DFT results

1. monoclinic CdSnMg2Se4 (space group #12), -1.5% biaxial strain in the (010) plane: HSE06 unit-cell edge length a 13.19 Å, cell parameter along the b axis 4.055 Å, cell length c 6.804 Å, mass per unit volume 5.518 g/cc, average nearest-neighbour interatomic distance 2.745 Å, minimum distance from Se to its nearest neighbors 2.689 Å
2. trigonal CaCsSbCl6 (space group #149), +0.5% biaxial strain in the (0001) plane: HSE06 unit-cell edge length a 7.144 Å, cell length c 7.612 Å, mass per unit volume 2.505 g/cc, average nearest-neighbour interatomic distance 2.770 Å, minimum distance from Sb to its nearest neighbors 2.662 Å, first-shell Sb bond distance (max.) 2.662 Å
3. hexagonal MnMg6As2 (space group #189), +1.5% uniaxial strain along [0001]: PBEsol unit-cell edge length a 7.132 Å, cell length c 4.045 Å, mass per unit volume 3.268 g/cc, average nearest-neighbour interatomic distance 2.763 Å, minimum distance from As to its nearest neighbors 2.700 Å, first-shell As bond distance (max.) 2.966 Å
4. triclinic ordered PtSe0.125S0.875 (space group #1), +0.8% uniaxial strain along [010]: HSE06 unit-cell edge length a 6.424 Å, cell parameter along the b axis 6.535 Å, cell length c 6.623 Å, mass per unit volume 11.13 g/cc, average nearest-neighbour interatomic distance 2.323 Å, minimum distance from S to its nearest neighbors 2.301 Å
5. orthorhombic NbS3 (space group #63): r2SCAN+D3(BJ) unit-cell edge length a 4.882 Å, cell parameter along the b axis 17.88 Å, cell length c 3.344 Å, mass per unit volume 4.303 g/cc, average nearest-neighbour interatomic distance 2.420 Å; vs experiment: NbS3 (distorted ZrSe3 type, P-1): density 4.143 g/cm³
6. tetragonal SnRh6Mo (space group #123), -2% biaxial strain in the (001) plane: r2SCAN unit-cell edge length a 3.796 Å, cell length c 7.944 Å, mass per unit volume 12.07 g/cc, average nearest-neighbour interatomic distance 2.674 Å, minimum distance from Mo to its nearest neighbors 2.671 Å, first-shell Mo bond distance (max.) 2.684 Å
7. HfNi2Ru4Zn (space group Amm2): r2SCAN unit-cell edge length a 4.302 Å, cell parameter along the b axis 5.454 Å, cell length c 9.313 Å, mass per unit volume 11.63 g/cc, average nearest-neighbour interatomic distance 2.563 Å, minimum distance from Hf to its nearest neighbors 2.628 Å
8. Bi-IV, -2% uniaxial strain along [010]: PBEsol unit-cell edge length a 11.45 Å, cell parameter along the b axis 6.527 Å, cell length c 6.567 Å, mass per unit volume 11.31 g/cc, average nearest-neighbour interatomic distance 3.288 Å, minimum distance from Bi to its nearest neighbors 3.238 Å; vs experiment: Bi (Cmce): a = 4.53, c = 4.87 Å (film, 1 layer, 295 K, STM, on the paper's own axes); unstrained Bi (phase not stated): density 9.8 g/cm³ (solid phase)
9. orthorhombic ordered Zr0.5Ti2.5O4 (space group #65): r2SCAN unit-cell edge length a 5.922 Å, cell parameter along the b axis 8.312 Å, cell length c 5.907 Å, mass per unit volume 5.238 g/cc, average nearest-neighbour interatomic distance 2.072 Å
10. triclinic TiFeInO5 (space group #2): PBE+U unit-cell edge length a 5.062 Å, cell parameter along the b axis 5.856 Å, cell length c 7.028 Å
11. ScV2Ga4 (space group I4/mmm), at 8 GPa: r2SCAN unit-cell edge length a 6.343 Å, cell length c 5.054 Å, mass per unit volume 6.953 g/cc, average nearest-neighbour interatomic distance 2.548 Å; vs experiment: ScV2Ga4 (I4/mmm) at ambient pressure: a = 6.432, c = 5.216 Å (experimental value quoted from Grin et al.)
12. stannite Cu2ZnSiTe4 (space group I-42m), -1.5% uniaxial strain along [110]: HSE06 unit-cell edge length a 5.941 Å, cell length c 12.05 Å, mass per unit volume 5.706 g/cc, average nearest-neighbour interatomic distance 2.560 Å, minimum distance from Si to its nearest neighbors 2.533 Å, first-shell Si bond distance (max.) 2.539 Å; vs experiment: unstrained Cu2ZnSiTe4 (stannite, I-42m): density 5.77 g/cm³ (300 K, X-ray); unstrained Cu2ZnSiTe4 (tetragonal, I-42m): a = 5.972 Å
13. monoclinic AuAgLa6O12 (space group #12), -1.5% biaxial strain in the (001) plane: HSE06 unit-cell edge length a 7.797 Å, cell parameter along the b axis 11.30 Å, cell length c 7.286 Å, mass per unit volume 7.253 g/cc, average nearest-neighbour interatomic distance 2.163 Å, minimum distance from Ag to its nearest neighbors 1.981 Å
14. orthorhombic Bi2TeO6 (space group #64), -2% biaxial strain in the (100) plane: r2SCAN unit-cell edge length a 5.456 Å, cell parameter along the b axis 16.32 Å, cell length c 5.279 Å, mass per unit volume 9.068 g/cc, average nearest-neighbour interatomic distance 2.054 Å, minimum distance from O to its nearest neighbors 1.861 Å
15. orthorhombic Re2WNbTe8 (space group #25): r2SCAN+rVV10 unit-cell edge length a 3.494 Å, cell parameter along the b axis 14.13 Å, cell length c 6.281 Å, mass per unit volume 8.943 g/cc, average nearest-neighbour interatomic distance 2.708 Å
16. orthorhombic InSb3Se2Te4 (space group #44): r2SCAN unit-cell edge length a 4.282 Å, cell parameter along the b axis 6.184 Å, cell length c 22.45 Å, mass per unit volume 6.417 g/cc, average nearest-neighbour interatomic distance 2.969 Å
17. orthorhombic Zn2Sn3MgO6 (space group #35): r2SCAN+D3(BJ) unit-cell edge length a 5.446 Å, cell parameter along the b axis 16.34 Å, cell length c 4.669 Å, mass per unit volume 4.854 g/cc, average nearest-neighbour interatomic distance 2.034 Å
18. orthorhombic MgSrSi (space group #62), -1% uniaxial strain along [100]: HSE06 unit-cell edge length a 7.725 Å, cell parameter along the b axis 4.589 Å, cell length c 8.493 Å, mass per unit volume 3.088 g/cc, average nearest-neighbour interatomic distance 2.936 Å, minimum distance from Mg to its nearest neighbors 2.787 Å
19. monoclinic SnGe3S2TeSe (space group #8), at 1 GPa: PBEsol unit-cell edge length a 26.56 Å, cell parameter along the b axis 3.951 Å, cell length c 6.810 Å, mass per unit volume 5.668 g/cc, average nearest-neighbour interatomic distance 2.669 Å, minimum distance from Se to its nearest neighbors 2.626 Å
20. monoclinic W3Zr3C5 (space group #8), +2% biaxial strain in the (001) plane: r2SCAN unit-cell edge length a 5.636 Å, cell parameter along the b axis 9.745 Å, cell length c 5.506 Å, mass per unit volume 10.36 g/cc, average nearest-neighbour interatomic distance 2.126 Å, minimum distance from C to its nearest neighbors 2.042 Å
21. WMo2ReS8, sheet, -1% uniaxial strain along a shortest lattice vector: r2SCAN unit-cell edge length a 3.209 Å, cell parameter along the b axis 11.08 Å, average nearest-neighbour interatomic distance 2.395 Å, separation of the outermost nuclei along the surface normal 3.098 Å, minimum distance from S to its nearest neighbors 2.379 Å, first-shell S bond distance (max.) 2.413 Å
22. beta-MnO2 (space group P42/mnm), +0.75% biaxial strain in the (001) plane: HSE06 unit-cell edge length a 4.402 Å, cell length c 2.843 Å, mass per unit volume 5.241 g/cc, average nearest-neighbour interatomic distance 1.868 Å, minimum distance from Mn to its nearest neighbors 1.868 Å, first-shell Mn bond distance (max.) 1.901 Å; vs experiment: unstrained MnO2 (pyrolusite (β, rutile type), P42/mnm): a = 4.39, c = 2.87 Å; unstrained MnO2 (pyrolusite, P42/mnm): density 5 g/cm³
23. monoclinic Zn2Pb4Se3Te3 (space group #12), at 3 GPa: r2SCAN unit-cell edge length a 18.41 Å, cell parameter along the b axis 4.195 Å, cell length c 8.638 Å, mass per unit volume 8.043 g/cc, average nearest-neighbour interatomic distance 2.875 Å, minimum distance from Pb to its nearest neighbors 2.967 Å
24. monoclinic Ru2Cr (space group #12), +1.2% biaxial strain in the (001) plane: r2SCAN unit-cell edge length a 9.717 Å, cell parameter along the b axis 2.701 Å, cell length c 6.196 Å, mass per unit volume 10.74 g/cc, average nearest-neighbour interatomic distance 2.557 Å, minimum distance from Ru to its nearest neighbors 2.552 Å
25. trigonal Pb2Sn4STe5 (space group #156): HSE06 unit-cell edge length a 4.466 Å, cell length c 21.87 Å, mass per unit volume 6.857 g/cc, average nearest-neighbour interatomic distance 3.126 Å, minimum distance from S to its nearest neighbors 2.964 Å, first-shell S bond distance (max.) 3.040 Å
26. Mg3YTe4 (space group Cmmm), +2% biaxial strain in the (001) plane: r2SCAN unit-cell edge length a 8.832 Å, cell parameter along the b axis 12.38 Å, cell length c 4.147 Å, mass per unit volume 4.923 g/cc, average nearest-neighbour interatomic distance 3.013 Å, minimum distance from Te to its nearest neighbors 2.964 Å
27. tetragonal PbSnBe2As4 (space group #82), at 1 GPa: HSE06 unit-cell edge length a 5.608 Å, cell length c 11.30 Å, mass per unit volume 6.015 g/cc, average nearest-neighbour interatomic distance 2.352 Å, minimum distance from Be to its nearest neighbors 2.253 Å, first-shell Be bond distance (max.) 2.264 Å
28. tetragonal Ga5H9 (space group #107): rev-vdW-DF2 (remark: doubtful) unit-cell edge length a 8.673 Å, cell length c 6.110 Å
29. monoclinic In2Au8Sb (space group #12): r2SCAN (remark: doubtful) unit-cell edge length a 8.108 Å
30. WVO4 (space group I41md): r2SCAN unit-cell edge length a 6.689 Å, cell length c 5.612 Å, mass per unit volume 7.903 g/cc, average nearest-neighbour interatomic distance 1.930 Å
31. trigonal Ba3As2S8 (space group #164): r2SCAN unit-cell edge length a 6.781 Å, cell length c 8.829 Å, mass per unit volume 3.865 g/cc, average nearest-neighbour interatomic distance 2.380 Å, minimum distance from Ba to its nearest neighbors 3.050 Å, first-shell Ba bond distance (max.) 3.647 Å
32. triclinic Sn4K2SeS7 (space group #1), +2% biaxial strain in the (010) plane: HSE06 unit-cell edge length a 6.460 Å, cell parameter along the b axis 7.275 Å, cell length c 10.03 Å, mass per unit volume 3.183 g/cc, average nearest-neighbour interatomic distance 2.524 Å, minimum distance from K to its nearest neighbors 3.248 Å